First-principles data

HSEsol predicts that Mg5Cd24SnSe30 (space group P1) has a mean atomic volume of 27.8 Å3/atom.
r2SCAN+rVV10 predicts that Li2Mg8InGaO12 (space group C2/m) has a mean atomic volume of 9.3 Å3/atom.
HSE06 predicts that ZnGeMoO6 (space group P-421m) has a mean atomic volume of 14.2 Å3/atom.
r²SCAN gives Y3Sc2Sn3 (space group P63/mcm) a mean atomic volume of 26.3 Å3/atom.
SCAN predicts that Ru3Nb4O14 (space group P42/mnm) has a mean atomic volume of 11.3 Å3/atom.
r²SCAN gives CuAl3P2Se2 (space group P-4m2) a mean atomic volume of 21.1 Å3/atom.
r2SCAN+rVV10 predicts that Al3SbTe3 (space group Pc) has a mean atomic volume of 31.1 Å3/atom.
r²SCAN predicts that Cu2CdGeSe3S (space group Cm) has a mean atomic volume of 22.2 Å3/atom.
r2SCAN+rVV10 gives Cs2(SH)(SeH) (space group P42/m) a mean atomic volume of 26.4 Å3/atom.
r²SCAN predicts that HfZr3Si5Se (space group Cmcm) has a mean atomic volume of 17.5 Å3/atom.
r²SCAN gives Ti3TaN4 (space group I4/mmm) a mean atomic volume of 9.8 Å3/atom.
r²SCAN gives Cd4Te3Se (space group Pmn21) a mean atomic volume of 33.5 Å3/atom.
r²SCAN gives Ta2AlB6 (space group P6/mmm) a mean atomic volume of 8.9 Å3/atom.
r²SCAN gives Li4Mg5Ta2O12 (space group C2) a mean atomic volume of 9.7 Å3/atom.
r2SCAN+rVV10 predicts that RhTl (space group P4/mmm) has a mean atomic volume of 17.5 Å3/atom.
r2SCAN+rVV10 predicts that SrPb2TeSe2 (space group P-3m1) has a mean atomic volume of 31.3 Å3/atom.
r²SCAN gives CoGe (cobalt monogermanide) (space group P-62m) (spin-unpolarized) a mean atomic volume of 13.5 Å3/atom.
r²SCAN gives Cr2GeO6 (space group Pmn21) a mean atomic volume of 9.4 Å3/atom.
r²SCAN predicts that Cu5Sc3In2O10 (space group C2221) has a mean atomic volume of 13.1 Å3/atom.
PBEsol gives AcRhSi3 (space group I4mm) a mean atomic volume of 18.4 Å3/atom.
r²SCAN predicts that AlGeTaO6 (space group P42nm) has a mean atomic volume of 10.0 Å3/atom.
r²SCAN predicts that Ca2GdO3 (space group P-3m1) has a mean atomic volume of 14.0 Å3/atom.
r²SCAN predicts that TaW2Mo5Ge4Si12 (space group P4/mmm) has a mean atomic volume of 13.9 Å3/atom.
r2SCAN+U gives Ni8Cr2O11 (space group P-1) a mean atomic volume of 9.5 Å3/atom.
r²SCAN gives KBaSiTe3 (space group C2/m) a mean atomic volume of 41.9 Å3/atom.
r²SCAN predicts that Cu4S3 (space group P21212) has a mean atomic volume of 16.1 Å3/atom.
r²SCAN predicts that Ni5Fe4S4 (space group I4/m) has a mean atomic volume of 13.5 Å3/atom.
r2SCAN+rVV10 predicts that K2In(HF2)S2 (space group C2221) has a mean atomic volume of 19.1 Å3/atom.
r²SCAN predicts that PtSi2 (space group P21/c) has a mean atomic volume of 16.0 Å3/atom.
r²SCAN gives Hf3N4 (trihafnium tetranitride) (space group C2/c) a mean atomic volume of 13.1 Å3/atom. Experiment gives Hf3N4 (I-43d) a volume of 10.75 Å³/atom (diffraction).
HSEsol gives Cs16Ag7Bi8IrBr48 (space group I4/m) a mean atomic volume of 34.8 Å3/atom.
r²SCAN gives PdPt2Cu (space group Cmmm) a mean atomic volume of 14.3 Å3/atom.